At the r²SCAN+D4 level, an I-on-S substitution (IS) (site 3 of 5) in Cd8S5Se3 [P3m1] (1 in 15) (remark: doubtful: it includes the strain energy of another functional's geometry) shows a ΔE_sub of 1.32 eV.
According to PBE, a LiSiNO(100) slab [Pca21] (7.9 Å film) has a calculated electronic band gap of 3.50 eV.
At the revPBE level, a Ge-on-Ga substitution (GeGa) (site 1 of 3) in Ga3InO6 [R3] (1 in 12) (remark: doubtful: it includes the strain energy of another functional's geometry) shows a ΔE_sub of 1.63 eV.
At the MACE-MPA-0+D3(BJ) (machine-learned potential) level, a sheet of InS [P-6m2] (1 layer) shows an energy of cleavage of 0.31 J m-2.
According to r²SCAN, a neutral vacancy on the As sublattice (VAs) in Li3As [Fm-3m] (64-atom cell, Li-rich) (remark: doubtful: it includes the strain energy of another functional's geometry) has a formation energy of 1.49 eV.
At the r²SCAN level, MgSb2O6 [P42/mnm] shows a calculated widest band gap in the vicinity of the Fermi level of 2.115 eV and a calculated highest occupied to lowest unoccupied eigenvalue gap of 2.115 eV. Measurements on it find an optical gap of 4.05 eV (the middle of three measurements from 3.86 to 4.3 eV, at an unstated temperature).
At the PBEsol level, a Ge-on-Al substitution (GeAl) (site 1 of 3) in Al5Ni [C2/m] (under +4.5% of biaxial strain in the (001) plane ({111} on the underlying cubic axes), 3.33% Ge) shows a density of states within about 0.4 eV of the Fermi energy of 0.400 states/eV per atom.
According to PBEsol, a neutral vacancy on the O sublattice (VO) (site 2 of 4) in ZnMg2O3 [P-1] (24-atom cell) has a mean outward relaxation of the nearest neighbours around the defect of -0.015 Å and a maximum host-atom displacement of 0.452 Å.
According to rev-vdW-DF2, an AlIn6(100) slab [C2/m] (11.7 Å film) has a density of states within about 0.2 eV of the Fermi energy of 0.504 states/eV per atom.
At the PBE level, a Ge-on-Al substitution (GeAl) (3-fold site) in Al2NP [P3m1] (1 in 18) shows an a of 3.506 Å, a cell length c of 5.835 Å, an average nearest-neighbor distance at the 3-coordinate dopant site of 2.452 Å and a volumetric strain based on volume per atom of 1.821 %.
At the PET-MAD-S 1.6 (machine-learned potential) level, an AlInN2(11-20) slab [P3m1] (8.3 Å film) shows a specific surface energy of 1.55 J m-2.
According to PBE+D3, a neutral vacancy on the P sublattice (VP) (site 2 of 2) in B4NP3 [Pmm2] (32-atom cell, from the pure elements) (remark: doubtful: it includes the strain energy of another functional's geometry) has a formation energy of 5.18 eV.
According to PET-OMat-S (machine-learned potential), a Se-on-Br substitution (SeBr) in a sheet of CuCa2O2Br2 (1 in 8) has a ΔE_sub of 2.02 eV.
At the HSE06 level, SnZrS2Se2 [Pm] shows a calculated electronic band gap of 0.49 eV.
At the LDA level, Al4P3As [R3m] shows a calculated widest band gap in the vicinity of the Fermi level of 1.289 eV and a calculated highest occupied to lowest unoccupied eigenvalue gap of 1.289 eV.
According to PET-OMat-S+D3(BJ) (machine-learned potential), GeSi2N4 [Pm] has a cell volume per atom of 11.1 Å³ per atom.